First-principles data

At the r²SCAN level, Rh₃Ti (Pm3̄m, No. 221) (sheared by +1.8% between the [110] and [001] axes) shows a density of states within about 0.2 eV of the Fermi level of 0.866 states/eV per atom, a mean Fermi velocity of 4.228 10⁵ m/s, an energy relative to the unstrained cell of 2.512 meV/atom and a shear stress of 3.212 GPa.
According to PBEsol+SOC, UNaO₃ (Pm3̄m, No. 221) has a largest spin moment on one atom of 0.824 μB and a largest orbital moment on one atom, in size of 0.878 μB. In the lab, UNaO3 (Pnma) shows an ordered moment of 0.2 μB (for U, roughly, at a low temperature, by neutron diffraction, on a powder).
At the LDA level, AlIn₂P₃ (C2/m, No. 12) ((001)-plane biaxial strain: +2.25%) shows a density of states within about 0.2 eV of the Fermi level of 0.325 states/eV per atom.
According to r²SCAN, Pt₈Ge (I4/mmm, No. 139) has a density of states within about 0.2 eV of the Fermi level of 0.975 states/eV per atom.
At the r²SCAN+D3(BJ) level, tellurite (TeO₂) (+0.8% strain applied along the [001] axis) shows a volume of 15.2 Å³ per atom. When unstrained TeO2 (Pbca) is measured, the volume is 15.36 Å³/atom (diffraction).
According to LDA, Al₂Rh₃Mo (P4/mmm, No. 123) (remark: doubtful: it includes the strain energy of another functional's geometry) has a formation energy of -0.77 eV per atom.
At the r²SCAN level, MgHf₄N₂O (P6̄m2, No. 187) shows a calculated band gap of 0.00 eV.
At the vdW-DF level, TaRhGa (Pnma) shows a density of states within about 0.4 eV of the Fermi level of 0.602 states/eV per atom.
According to WC, ZrCdN₂ (I4₁/amd, No. 141) (remark: doubtful: it includes the strain energy of another functional's geometry) has a formation energy of -0.77 eV per atom.
According to GGA-PBEsol, Ga2BN3 (Imm2) (at 7.5 GPa) (remark: doubtful) has an electron effective mass of 0.31 electron masses.
According to PET-OMat-S (machine-learned potential), MgV2S4 (Pnnm) has a volume of 16.6 Å³ per atom.
According to LDA, CrPt4Ni3 (I4/mmm) (remark: without LO-TO splitting) has a highest zone-center phonon of 282 cm⁻¹.
According to GGA-PBEsol, Co₂Zr₂HfSc₂ (P1, No. 1) has a density of states within about 0.4 eV of the Fermi level of 1.130 states/eV per atom.
According to MACE-MPA-0 (machine-learned potential), CuRhLu₂Ge₄ (Amm2, No. 38) (uniaxially strained by -3% along [010], zero transverse strain) has an energy relative to the unstrained cell of 4.553 meV/atom and a uniaxial stress, positive in tension of -2.889 GPa.
At the WC level, Cu₂CdO₃ (Cmmm, No. 65) shows a density of states within about 0.2 eV of the Fermi level of 0.318 states/eV per atom.
According to LDA, AlCdAsTe (R3m, No. 160) has an elastic Debye temperature of 241.9 K.
According to HSE, Al₅AuMoTa (Pmm2, No. 25) (biaxially strained by +1% in the (100) plane, cell otherwise fixed) has a calculated band gap of 0.00 eV.
According to PET-MAD-S 1.6 (machine-learned potential), GaBPAs (R3m, No. 160) (biaxially strained by +2.4% in the (0001) plane, cell otherwise fixed) (remark: without LO-TO splitting) has a highest zone-center phonon of 684 cm⁻¹.
According to TM, AlBSb₂ (R3m, No. 160) (biaxially strained by +2.25% in the (101̄0) plane, cell otherwise fixed) has a density of states within about 0.2 eV of the Fermi level of 0.031 states/eV per atom.
According to PET-MAD-S 1.6 (machine-learned potential), GaCu₂Sc₂ (P4/mbm, No. 127) has a shear modulus (Hill average) of 32.00 GPa, a Young's modulus (Hill average) of 85.09 GPa, an elastic constant C11 of 124.8 GPa, an elastic constant C12 of 58.58 GPa, an elastic constant C13 of 72.38 GPa and an elastic constant C33 of 95.74 GPa.
At the rev-vdW-DF2 level, MoW₂S₄Te₂ (Cm, No. 8) (-2% strain applied along the [010] axis) shows a volume of 20.1 Å³ per atom.
At the HSE level, Cr₂N (I4₁/amd, No. 141) shows a density of states within about 0.2 eV of the Fermi level of 0.641 states/eV per atom.
At the r²SCAN+D3(BJ) level, P₂OS₂ (C2/m, No. 12) shows a formation energy of -0.45 eV per atom.
According to WC, CrTa₃Zr₂ (R3̄m, No. 166) (uniaxially strained by +2.4% along [11̄00], zero transverse strain) has a reflectance at 589 nm of 62.51 %, a refractive index at 589 nm of 3.875, an extinction coefficient at 589 nm of 4.192, a refractive index at 193 nm of 1.196 and an extinction coefficient at 193 nm of 2.621.